monoclinic Na2Co2Si2O7 (C2) was studied in r2SCAN, where its largest site-resolved magnetic moment equals 2.43 μ_B, its spontaneous magnetization equals 0.00 T and its energy of the lowest non-ferromagnetic order relative to the ferromagnetic state equals -10.8 meV per magnetic atom.

Within r²SCAN+rVV10, orthorhombic LiMnVO4 (Imma) is found to have a largest site-resolved magnetic moment of 3.98 μ_B, a spontaneous magnetization of 0.00 T and an energy of the lowest non-ferromagnetic order relative to the ferromagnetic state of -32 meV per magnetic atom.

Within r²SCAN+U, orthorhombic Ac2FeAlO6 (Cmmm) is found to have a largest site-resolved magnetic moment of 3.91 μ_B, a spontaneous magnetization of 0.00 T and an energy of the lowest non-ferromagnetic order relative to the ferromagnetic state of -170 meV per magnetic atom.

Within r2SCAN, tetragonal NpCoGa7 (P4mm) is found to have a largest site-resolved magnetic moment of 3.43 μ_B, a spontaneous magnetization of 0.00 T, an unsigned degree of spin polarisation at EF of 0.0 % and an energy of the lowest non-ferromagnetic order relative to the ferromagnetic state of -38 meV per magnetic atom.

Within r2SCAN, tetragonal UAlSi (I41md) is found to have a largest site-resolved magnetic moment of 2.46 μ_B, a spontaneous magnetization of 0.00 T, an unsigned degree of spin polarisation at EF of 0.0 % and an energy of the lowest non-ferromagnetic order relative to the ferromagnetic state of -13 meV per magnetic atom.

orthorhombic CrB2O3F2 (Cmc21) was studied in r²SCAN+rVV10, where its largest site-resolved magnetic moment equals 3.08 μ_B, its spontaneous magnetization equals 0.00 T and its energy of the lowest non-ferromagnetic order relative to the ferromagnetic state equals -1 meV per magnetic atom.

Within r2SCAN, CdZnCr4Se8 (F-43m) is found to have a largest site-resolved magnetic moment of 2.93 μ_B, a spontaneous magnetization of 0.46 T and an energy of the lowest non-ferromagnetic order relative to the ferromagnetic state of 10 meV per magnetic atom.

Co3MnF12 (P-1) was studied in r²SCAN+U, where its largest site-resolved magnetic moment equals 3.23 μ_B, its spontaneous magnetization equals 0.00 T and its energy of the lowest non-ferromagnetic order relative to the ferromagnetic state equals -112 meV per magnetic atom.

orthorhombic Sr2GaOsO6 (Cmmm) was studied in r2SCAN, where its largest site-resolved magnetic moment equals 1.12 μ_B and its spontaneous magnetization equals 0.00 T.

tetragonal Rb2MnPdF6 (P4/mmm) was studied in r²SCAN+U, where its largest site-resolved magnetic moment equals 4.17 μ_B, its spontaneous magnetization equals 0.00 T and its energy of the lowest non-ferromagnetic order relative to the ferromagnetic state equals -139 meV per magnetic atom.

Within r²SCAN+rVV10, monoclinic Fe(OH)Cl (C2/m) is found to have a largest site-resolved magnetic moment of 3.37 μ_B, a spontaneous magnetization of 0.00 T and an energy of the lowest non-ferromagnetic order relative to the ferromagnetic state of -6 meV per magnetic atom.

cubic Mn2ZnPo4 (Fd-3m) was studied in r2SCAN, where its largest site-resolved magnetic moment equals 4.23 μ_B, its spontaneous magnetization equals 0.44 T, its unsigned degree of spin polarisation at EF equals 94 % and its energy of the lowest non-ferromagnetic order relative to the ferromagnetic state equals 99 meV per magnetic atom.

tetragonal YFe4Ge2 (P42/mnm) was studied in r2SCAN, where its largest site-resolved magnetic moment equals 2.69 μ_B, its spontaneous magnetization equals 1.09 T, its unsigned degree of spin polarisation at EF equals 31 % and its energy of the lowest non-ferromagnetic order relative to the ferromagnetic state equals 53 meV per magnetic atom. In experiments on YFe4Ge2 (Pnnm), the ordered moment is 0.63 μB (polycrystal, for Fe, 1.5 K, neutron powder diffraction).

Within r²SCAN+U, NbMoF6 (P4/mmm) (remark: the magnetic order is undecided) is found to have a largest site-resolved magnetic moment of 1.73 μ_B, a spontaneous magnetization of 0.00 T and an unsigned degree of spin polarisation at EF of 0.0 %.

Within r²SCAN+U, monoclinic CrVO3 (P2/c) is found to have a largest site-resolved magnetic moment of 2.42 μ_B and an energy of the lowest non-ferromagnetic order relative to the ferromagnetic state of -24 meV per magnetic atom.

monoclinic SrFe2O4 (P2/c) was studied in r²SCAN+U, where its largest site-resolved magnetic moment equals 4.01 μ_B, its spontaneous magnetization equals 0.00 T and its energy of the lowest non-ferromagnetic order relative to the ferromagnetic state equals -1 meV per magnetic atom.

tetragonal La2FeSb4 (P-4m2) was studied in r2SCAN, where its largest site-resolved magnetic moment equals 2.86 μ_B, its spontaneous magnetization equals 0.00 T and its unsigned degree of spin polarisation at EF equals 0.0 %.

tetragonal CaMnC (P42/mmc) was studied in PBE, where its largest site-resolved magnetic moment equals 2.55 μ_B, its spontaneous magnetization equals 0.00 T, its unsigned degree of spin polarisation at EF equals 0.0 % and its energy of the lowest non-ferromagnetic order relative to the ferromagnetic state equals -85 meV per magnetic atom.

rhombohedral LiFe2MoO6 (R3) was studied in r2SCAN, where its largest site-resolved magnetic moment equals 3.67 μ_B, its spontaneous magnetization equals 0.00 T and its energy of the lowest non-ferromagnetic order relative to the ferromagnetic state equals -3 meV per magnetic atom.

monoclinic RbCr2F6 (P21/c) was studied in r²SCAN+U (remark: the magnetic order is undecided), where its largest site-resolved magnetic moment equals 3.10 μ_B, its spontaneous magnetization equals 0.62 T and its energy of the lowest non-ferromagnetic order relative to the ferromagnetic state equals 1 meV per magnetic atom.

orthorhombic FeScO3 (Pnma) was studied in r²SCAN+U, where its largest site-resolved magnetic moment equals 3.92 μ_B, its spontaneous magnetization equals 0.00 T and its energy of the lowest non-ferromagnetic order relative to the ferromagnetic state equals -188 meV per magnetic atom. In experiments on FeScO3 (R3c), the ordered moment is 3.71 μB (for Fe, roughly, at 5 K).

Within r²SCAN+rVV10, tetragonal MnSc4S5 (I4/m) is found to have a largest site-resolved magnetic moment of 4.14 μ_B, a spontaneous magnetization of 0.00 T, an unsigned degree of spin polarisation at EF of 0.0 % and an energy of the lowest non-ferromagnetic order relative to the ferromagnetic state of -10 meV per magnetic atom.

tetragonal Rb2AgNiF5 (P4/mmm) was studied in r²SCAN+U, where its largest site-resolved magnetic moment equals 1.73 μ_B, its spontaneous magnetization equals 0.00 T and its energy of the lowest non-ferromagnetic order relative to the ferromagnetic state equals -30 meV per magnetic atom.

rhombohedral Na3Cr2H9 (R3) was studied in r2SCAN, where its largest site-resolved magnetic moment equals 2.03 μ_B and its spontaneous magnetization equals 0.44 T.